Tl2S [R3], on the r2SCAN+rVV10 structure
functional: r2SCANh
calculated direct band gap: 1.70 eV
lab value: band gap 1.12 eV (anti-CdI2-type superstructure, optical absorption)

chalcopyrite AgAlS2
functional: OFR2
E_form: -0.8 eV/atom